Simulation summary

We ran GW (G0W0@r2SCAN) on kyawthuite (BiSbO4) (space group C2/c) (start: r²SCAN) and found that its calculated band-gap energy is 4.59 eV.
When TaOCl$_3$ (space group Immm) is calculated with HSE, the calculated band-gap energy is 4.15 eV.
We ran r²SCAN on ScSr$_2$HO$_3$ (space group I4mm) and found that its calculated band-gap energy is 4.70 eV.
When ZnBa$_2$I$_2$Cl$_4$ (space group I4/mmm) is calculated with r2SCAN+rVV10, the calculated band-gap energy is 2.91 eV.
When AlAc$_3$S$_6$ (space group Cmc2$_1$) is calculated with HSE, the calculated band-gap energy is 3.38 eV.
When SnPd$_2$Ca$_2$ (space group Fdd2) is calculated with r²SCAN, the calculated band-gap energy is 0.00 eV.
When Bi$_4$S$_3$Br$_6$ (space group P31m) is calculated with r2SCAN+D4, the calculated band-gap energy is 1.87 eV.
We ran r2SCAN+rVV10 on TaMg$_5$O$_3$N$_3$ (space group Cm) and found that its calculated band-gap energy is 1.50 eV.
We ran HSE on KVO2F2 (space group P21/m) and found that its calculated band-gap energy is 3.56 eV.
We ran r2SCAN+rVV10 on ZrCsBrCl$_6$ (space group C2/m) and found that its calculated band-gap energy is 2.08 eV.
When IrSrH$_7$ (space group Cmcm) is calculated with r2SCAN+rVV10, the calculated band-gap energy is 3.12 eV.
We ran HSE on Bi2NbO4(AsO4) (space group I-4) and found that its calculated band-gap energy is 4.45 eV.
When MoInBiO$_6$ (space group Pca2$_1$) is calculated with HSE, the calculated band-gap energy is 3.10 eV.
We ran DD-r2SCANH with spin-orbit coupling on Ga$_2$MgGe$_2$O$_8$ (space group Cmce) and found that its calculated band-gap energy is 5.56 eV.
When LaHI$_2$ (space group R3m) is calculated with HSE, the calculated band-gap energy is 4.01 eV.
When Ba$_3$Ti$_3$O$_{12}$B$_2$ (space group P$\bar{6}$2m) is calculated with r²SCAN, the calculated band-gap energy is 2.64 eV.
When TiNa$_2$O$_3$ (space group C2/m) is calculated with evGW0, the calculated band-gap energy is 6.02 eV.
When LiGaGe-type ZnLiSb is calculated with HSE, the calculated band-gap energy is 0.94 eV.
When Bi$_2$Ca$_2$Ba (space group Pnma) is calculated with r2SCAN+rVV10, the calculated band-gap energy is 0.64 eV.
When H2S (space group Fmm2) is calculated with HSE, the calculated band-gap energy is 4.75 eV.
We ran r2SCAN+rVV10 on SnIn$_4$ (space group P3m1) and found that its calculated band-gap energy is 0.00 eV.
We ran GGA-PBEsol on BiTlPd$_2$Rb$_2$ (space group Pm) and found that its calculated band-gap energy is 0.00 eV.
We ran HSE on monoclinic fergusonite NbLuO$_4$ and found that its calculated band-gap energy is 5.22 eV.
When NH$_4$GaF$_4$ (space group I$\bar{4}$c2) is calculated with r2SCAN+D4, the calculated band-gap energy is 6.61 eV.
We ran HSE on SnTiCa$_2$O$_6$ (space group P2$_1$/c) and found that its calculated band-gap energy is 4.05 eV.
We ran r2SCAN+rVV10 on InTi$_2$B$_2$ (space group P6$_3$/mmc) and found that its calculated band-gap energy is 0.00 eV.
When CsLiSn2O3 (space group R-3c) is calculated with r2SCAN+rVV10, the calculated band-gap energy is 1.94 eV.
When Nb$_2$BiLiO$_7$ (space group Aem2) is calculated with HSE, the calculated band-gap energy is 3.78 eV.
When Zn2NCl (Pna21) is measured, the band gap is 3.21 eV. We ran r2SCAN+D4 on Zn$_2$NCl (space group I$\bar{4}$2d) and found that its calculated band-gap energy is 2.26 eV.
We ran an optimally tuned hybrid with spin-orbit coupling on GaCaSiN$_3$ (space group Cc) and found that its calculated band-gap energy is 5.35 eV.
When SnIn$_2$CaO$_6$ (space group R3) is calculated with HSE, the calculated band-gap energy is 3.35 eV.
When Ga$_2$InSe$_3$ (space group C2/m) is calculated with rev-vdW-DF2, the calculated band-gap energy is 0.83 eV.